First-principles data

r2SCAN gives SnZrGe$_4$Si$_2$O$_{16}$ (space group Cm, No. 8) (-0.8% [001] uniaxial strain) a unit-cell parameter a of 8.926 angstrom, a b-axis length of 5.839 angstrom, a cell length c of 9.912 angstrom, a density of 5.812 g/cm3, a nearest-neighbor distance averaged over all atoms of 1.860 angstrom and a smallest first-neighbour distance of zirconium of 2.014 angstrom.
PBE gives TaW4GeSi9 (space group I4mm) (-1% biaxial strain in the (001) plane) a unit-cell parameter a of 3.217 angstrom, a cell length c of 40.09 angstrom, a density of 9.938 g/cm3, a nearest-neighbor distance averaged over all atoms of 2.627 angstrom, a smallest first-neighbour distance of tantalum of 2.657 angstrom and a maximum first-shell bond length around tantalum of 2.711 angstrom.
LDA gives NbTaP$_2$ (space group Imm2, No. 44) (-1% isotropic strain within the (010) plane) a unit-cell parameter a of 3.261 angstrom, a b-axis length of 3.336 angstrom, a cell length c of 11.14 angstrom, a density of 9.205 g/cm3, a nearest-neighbor distance averaged over all atoms of 2.494 angstrom and a smallest first-neighbour distance of niobium of 2.487 angstrom.
PBE predicts that Tl3ClBr2 (space group P-6m2) (+1.2% biaxial strain in the (0001) plane) has a unit-cell parameter a of 4.641 angstrom, a cell length c of 12.15 angstrom, a density of 5.923 g/cm3, a nearest-neighbor distance averaged over all atoms of 3.342 angstrom, a smallest first-neighbour distance of chlorine of 3.294 angstrom and a maximum first-shell bond length around chlorine of 3.294 angstrom.
PBE predicts that Nb₂O₈RuW (space group Cmm2, No. 35) has a unit-cell parameter a of 6.903 angstrom, a b-axis length of 6.956 angstrom, a cell length c of 5.756 angstrom, a density of 7.194 g/cm3, a nearest-neighbor distance averaged over all atoms of 1.999 angstrom and a smallest first-neighbour distance of ruthenium of 1.988 angstrom.
PBEsol predicts that Nb$_2$AsP (space group Imm2, No. 44) (-1% isotropic strain within the (100) plane) has a unit-cell parameter a of 3.384 angstrom, a b-axis length of 3.369 angstrom, a cell length c of 11.33 angstrom, a density of 7.501 g/cm3, a nearest-neighbor distance averaged over all atoms of 2.535 angstrom and a smallest first-neighbour distance of arsenic of 2.579 angstrom.
PBEsol predicts that cubic lanthanum aluminate (+1.5% [111] uniaxial strain) has a unit-cell parameter a of 3.783 angstrom, a density of 6.562 g/cm3, a nearest-neighbor distance averaged over all atoms of 2.045 angstrom, a smallest first-neighbour distance of oxygen of 1.891 angstrom, a maximum first-shell bond length around oxygen of 1.891 angstrom and a mean strain normal to the load axis of -0.285 %. In the lab, unstrained LaAlO3 (cubic, Pm-3m) shows a = 3.792 Å (cubic cell). In the lab, unstrained LaAlO3 (pseudocubic perovskite, R-3c) shows a density of 6.51 g/cm³ (single crystal, 298 K).
PBEsol gives BeLa2As2Te (space group P-6m2) a unit-cell parameter a of 4.595 angstrom, a cell length c of 10.75 angstrom, a density of 4.765 g/cm3 and a nearest-neighbor distance averaged over all atoms of 2.566 angstrom.
rev-vdW-DF2 gives PtReS4 (space group P2/m) (at 2 GPa) a unit-cell parameter a of 4.973 angstrom, a b-axis length of 3.312 angstrom, a cell length c of 6.329 angstrom, a density of 8.124 g/cm3, a nearest-neighbor distance averaged over all atoms of 2.386 angstrom and a smallest first-neighbour distance of rhenium of 2.376 angstrom.
PBE+D3(BJ) gives MoWTe$_4$ (space group P2$_1$/m, No. 11) (+4.5% [100] uniaxial strain) a unit-cell parameter a of 6.579 angstrom, a b-axis length of 3.438 angstrom, a cell length c of 13.25 angstrom, a density of 8.792 g/cm3, a nearest-neighbor distance averaged over all atoms of 2.735 angstrom and a smallest first-neighbour distance of molybdenum of 2.700 angstrom.
PBEsol gives Ti$_3$GeO$_8$ (space group P3m1, No. 156) (+2% isotropic strain within the (11$\bar{2}$0) plane) a unit-cell parameter a of 5.897 angstrom, a cell length c of 9.753 angstrom, a density of 1.994 g/cm3, a nearest-neighbor distance averaged over all atoms of 1.790 angstrom, a smallest first-neighbour distance of oxygen of 1.764 angstrom and a maximum first-shell bond length around oxygen of 1.825 angstrom.
PBE gives K2NaMnF6 (space group I4/mmm) (+2.4% biaxial strain in the (001) plane) a unit-cell parameter a of 6.019 angstrom, a cell length c of 8.688 angstrom, a density of 2.850 g/cm3, a nearest-neighbor distance averaged over all atoms of 2.199 angstrom, a smallest first-neighbour distance of sodium of 2.224 angstrom and a maximum first-shell bond length around sodium of 2.355 angstrom. When unstrained K2NaMnF6 (tetragonal distorted elpasolite, I4/mmm) is measured, a = 5.778, c = 8.577 Å.
PBE+D3(BJ) gives CdPTe$_3$ (space group C2/m, No. 12) (+3.6% isotropic strain within the (001) plane) a unit-cell parameter a of 7.217 angstrom, a b-axis length of 12.50 angstrom, a cell length c of 7.333 angstrom, a density of 5.584 g/cm3, a nearest-neighbor distance averaged over all atoms of 2.541 angstrom and a smallest first-neighbour distance of cadmium of 3.032 angstrom.
r2SCAN gives LaBaAgTeO₆ (space group F-43m) a unit-cell parameter a of 8.361 angstrom, a density of 6.905 g/cm3 and a nearest-neighbor distance averaged over all atoms of 2.161 angstrom.
LDA predicts that Ru$_2$CaSrO$_6$ (space group Imm2, No. 44) has a unit-cell parameter a of 5.407 angstrom, a b-axis length of 7.599 angstrom, a cell length c of 5.473 angstrom, a density of 6.289 g/cm3 and a nearest-neighbor distance averaged over all atoms of 2.028 angstrom.
r2SCAN+rVV10 gives Pb$_4$Sb$_2$S$_5$Te$_2$ (space group R$\bar{3}$m, No. 166) a unit-cell parameter a of 4.186 angstrom, a cell length c of 71.25 angstrom, a density of 6.856 g/cm3, a nearest-neighbor distance averaged over all atoms of 2.958 angstrom, a smallest first-neighbour distance of antimony of 2.939 angstrom and a maximum first-shell bond length around antimony of 2.972 angstrom.
PBE predicts that 3C-silicon carbide has a unit-cell parameter a of 4.386 angstrom, a density of 3.156 g/cm3, a nearest-neighbor distance averaged over all atoms of 1.899 angstrom, a smallest first-neighbour distance of silicon of 1.899 angstrom and a maximum first-shell bond length around silicon of 1.899 angstrom. Experimentally, SiC (F-43m) has a = 4.359 Å (β (fcc)) and a density of 3.21 g/cm³ (β, cubic, theoretical).
PBE+U gives FeLi$_2$BO$_4$ (space group Pc, No. 7) a unit-cell parameter a of 4.788 angstrom, a b-axis length of 5.111 angstrom, a cell length c of 7.793 angstrom and an interaxial angle β in the conventional cell of 127.7 °.
PBE predicts that SiGe (space group P$\bar{3}$m1, No. 164) (+1.5% isotropic strain within the (0001) plane) has a unit-cell parameter a of 4.011 angstrom, a cell length c of 19.50 angstrom, a density of 3.693 g/cm3, a nearest-neighbor distance averaged over all atoms of 2.442 angstrom, a smallest first-neighbour distance of silicon of 2.431 angstrom and a maximum first-shell bond length around silicon of 2.454 angstrom.
PBE predicts that NbTaN$_2$ (space group Pmm2, No. 25) (+2.4% isotropic strain within the (100) plane) has a unit-cell parameter a of 2.868 angstrom, a b-axis length of 3.028 angstrom, a cell length c of 15.73 angstrom, a density of 11.01 g/cm3, a nearest-neighbor distance averaged over all atoms of 2.255 angstrom and a smallest first-neighbour distance of tantalum of 2.237 angstrom.
PBEsol predicts that MgGeO3 (space group C2/m) (-3% biaxial strain in the (001) plane) has a unit-cell parameter a of 10.71 angstrom, a b-axis length of 2.860 angstrom, a cell length c of 6.575 angstrom, a density of 4.913 g/cm3, a nearest-neighbor distance averaged over all atoms of 1.851 angstrom and a smallest first-neighbour distance of germanium of 1.724 angstrom. Experimentally, unstrained MgGeO3 (ilmenite, R-3) has a density of 4.97 g/cm³.
PBEsol predicts that cristobalite-like germanium diselenide (space group I$\bar{4}$2d, No. 122) has a unit-cell parameter a of 5.787 angstrom, a cell length c of 9.611 angstrom, a density of 4.758 g/cm3, a nearest-neighbor distance averaged over all atoms of 2.377 angstrom, a smallest first-neighbour distance of germanium of 2.377 angstrom and a maximum first-shell bond length around germanium of 2.377 angstrom. As measured, it has a = 5.731, c = 9.691 Å (powder X-ray diffraction). As measured, GeSe2 (orthorhombic) has a density of 4.345 g/cm³.
PBEsol gives a sheet of TaS2 a unit-cell parameter a of 3.299 angstrom, a nearest-neighbor distance averaged over all atoms of 2.462 angstrom and a thickness excluding van der Waals radii of 3.119 angstrom.
PBEsol predicts that GeTeO$_4$ (space group Cmmm, No. 65) (P = 20 GPa) has a unit-cell parameter a of 6.582 angstrom, a b-axis length of 6.565 angstrom, a cell length c of 3.021 angstrom, a density of 6.721 g/cm3, a nearest-neighbor distance averaged over all atoms of 1.908 angstrom and a maximum first-shell bond length around germanium of 1.920 angstrom.
PBE+D3(BJ) predicts that MoNbSe$_3$S (space group P3m1, No. 156) has a unit-cell parameter a of 3.320 angstrom, a cell length c of 12.43 angstrom, a density of 6.406 g/cm3, a nearest-neighbor distance averaged over all atoms of 2.517 angstrom, a smallest first-neighbour distance of sulfur of 2.454 angstrom and a maximum first-shell bond length around sulfur of 2.454 angstrom.
PBE gives Zn$_2$AuPd$_4$Ti (space group R$\bar{3}$m, No. 166) a unit-cell parameter a of 4.418 angstrom, a cell length c of 21.93 angstrom, a density of 10.77 g/cm3 and a nearest-neighbor distance averaged over all atoms of 2.631 angstrom.
PBEsol predicts that CdLi$_2$SiSe$_4$ (space group I$\bar{4}$, No. 82) has a unit-cell parameter a of 5.911 angstrom, a cell length c of 10.98 angstrom, a density of 4.071 g/cm3, a nearest-neighbor distance averaged over all atoms of 2.397 angstrom, a smallest first-neighbour distance of selenium of 2.286 angstrom and a maximum first-shell bond length around selenium of 2.623 angstrom.
PBE predicts that AgCdInSb2 (space group Cmc21) (+1% biaxial strain in the (001) plane) has a unit-cell parameter a of 4.347 angstrom, a b-axis length of 17.43 angstrom, a cell length c of 7.019 angstrom, a density of 7.228 g/cm3, a nearest-neighbor distance averaged over all atoms of 2.945 angstrom and a smallest first-neighbour distance of indium of 2.993 angstrom.
PBE+D3(BJ) predicts that Sb$_4$SeTe$_5$ (space group R$\bar{3}$m, No. 166) (-0.75% isotropic strain within the (001) plane) has a unit-cell parameter a of 4.201 angstrom, a cell length c of 59.55 angstrom, a density of 6.592 g/cm3, a nearest-neighbor distance averaged over all atoms of 3.004 angstrom, a smallest first-neighbour distance of tellurium of 2.988 angstrom and a maximum first-shell bond length around tellurium of 3.139 angstrom.
PBE gives InBiO2 (space group P63/mmc) a unit-cell parameter a of 3.592 angstrom, a cell length c of 14.14 angstrom, a density of 7.480 g/cm3 and a nearest-neighbor distance averaged over all atoms of 2.326 angstrom.
PBE predicts that hexagonal tungsten carbide (P = 10 GPa) has a unit-cell parameter a of 2.896 angstrom, a cell length c of 2.829 angstrom, a density of 15.83 g/cm3, a nearest-neighbor distance averaged over all atoms of 2.190 angstrom and a mean distance between the carbon site and the 6 closest atoms of 2.190 angstrom. Experiment gives WC (α, hexagonal, P-6m2) at ambient pressure a = 2.906, c = 2.839 Å and a density of 15.7 g/cm³ (293 K).
PBE gives LiLa2RuO6 (space group P21/c) (-1.5% biaxial strain in the (010) plane) a unit-cell parameter a of 5.480 angstrom, a b-axis length of 5.900 angstrom, a cell length c of 9.481 angstrom, a density of 6.386 g/cm3, a nearest-neighbor distance averaged over all atoms of 2.065 angstrom and a smallest first-neighbour distance of ruthenium of 1.961 angstrom. When LiLa2RuO6 (P21/c) is measured, a = 5.556, b = 5.598 Å (powder, 300 K, neutron diffraction, on the paper's own axes).